First-principles data

- Hf2Mo3N5 (R-3m): RPBE (remark: doubtful: it includes the strain energy of another functional's geometry) formation enthalpy -0.70 eV/atom
- Ga3B3N4As2 (P3m1): rev-vdW-DF2 volume per atom 12.5 Å3/atom
- WReS₃Se, two-dimensional structure: r2SCAN (remark: doubtful) vacuum work function 4.15 eV
- HfZr₃O₈ (No. 115), +2.25% biaxial strain in the (100) plane: PBEsol ΔE vs. the undeformed cell 9.227 meV per atom, ⟨σ∥⟩ (tension positive) 5.817 GPa
- HfVN₂ (No. 44), on the lattice of NbVN2: PBE density of states within about 0.2 eV of the Fermi energy 0.548 states/eV per atom, average Fermi velocity 2.178 10⁵ m/s, spin polarization ratio near the Fermi energy -12.48 %, largest local magnetic moment (spin contribution) 0.352 μB
- SiC (No. 156): PBE direction-averaged hole mass mh (harmonic mean) 0.570 m₀ [measured: SiC (6H, P63mc): hole mass 1 m_e]
- h-BN (P63/mmc), +1% biaxial strain in the (0001) plane, other dimensions held: HSE06@PBE calculated lowest direct bandgap 4.763 eV [measured: BN (hexagonal (layered), P63/mmc): smallest direct gap 6.42 eV (film, 300 K, photocurrent excitation spectroscopy)]
- Sr₂HfTiO₆ (No. 38), started as Cm: SevenNet-0 (machine-learned potential) structural energy difference relative to the Amm2 form 0.00 meV per atom
- Bi₅SbS₉, two-dimensional structure: PBE conduction band minimum below the vacuum level 5.28 eV
- CdHgTe₂ (No. 156), -2% biaxial strain in the (0001) plane: PBEsol ΔE vs. the undeformed cell 6.917 meV per atom, ⟨σ∥⟩ (tension positive) -1.569 GPa
- SnSi₂O₆ (No. 21), on the lattice of GeSi2O6: PBE calculated energy band gap 3.64 eV
- SnSi₃ (No. 156), on the lattice of GeSi3: PBEsol mean nearest-neighbour (NN) spacing 2.329 angstrom, Sn-site bond length averaged over the 4 nearest neighbours 2.455 angstrom
- TaVN2 (P-6), +1.5% uniaxial strain along [1-100]: PBEsol density of states within about 0.4 eV of the Fermi energy 0.313 states/eV per atom, ΔE vs. the undeformed cell 2.675 meV per atom, longitudinal stress in uniaxial tension (+) or compression (−) 5.878 GPa
- alpha-SnO (P4/nmm), +1.2% biaxial strain in the (001) plane: PBE+D3(BJ) lattice parameter a 3.884 angstrom, lattice constant c 4.709 angstrom, theoretical density 6.299 g cm⁻³, mean nearest-neighbour (NN) spacing 2.255 angstrom, shortest center-to-vertex distance in the Sn coordination polyhedron 2.255 angstrom, maximum distance from Sn to its first-shell neighbors 2.255 angstrom [measured: unstrained SnO (B10 type, P4/nmm): a = 3.81, c = 4.82 Å; unstrained SnO (tetragonal, P4/nmm): density 6.446 g/cm³ (273 K)]
- Ba₃ZrTi₂O₉ (No. 99), -0.5% uniaxial strain along [001]: PBEsol volume per atom 13.3 Å3/atom
- Mg₅ZnO₆ (No. 10), +2.25% shear strain between [001] and [100]: rigid-ion Morse (force field) ΔE vs. the undeformed cell 1.473 meV per atom, shear stress 2.209 GPa